Calculated properties

When NiSi (space group Pmmn) is calculated with DFT-PBE, the volume is 11.7 Å³/atom. In experiments on NiSi (Pnma), the volume is 12.09 Å³/atom (diffraction).
When ZnPbTe2 (space group P-6m2) is calculated with rev-vdW-DF2, the volume is 38.5 Å³/atom.
We ran DFT (LDA) on SnPbAs2 (space group R3m) (on the lattice of PbGeAs2) and found that its density of states within about 0.2 eV of the Fermi level is 0.249 states/eV per atom and its mean Fermi velocity is 4.086 10⁵ m/s.
We ran DFT-PBE on NbTaAlYO8 (space group P2) (-1% uniaxial strain along [010]) and found that its theoretical smallest direct gap is 3.525 eV.